Calculated properties

DD-r²SCANH predicts that KBTiO$_{4}$ (space group I$\bar{4}$) has a computed lowest direct bandgap of 7.597 eV.

HSE06 gives vacancy-ordered double perovskite Cs$_{2}$ZrBr$_{6}$ a computed lowest direct bandgap of 4.051 eV. In experiments on Cs2ZrBr6 (Fm-3m), the optical gap is 3.76 eV (nanostructure, UV-visible absorption onset).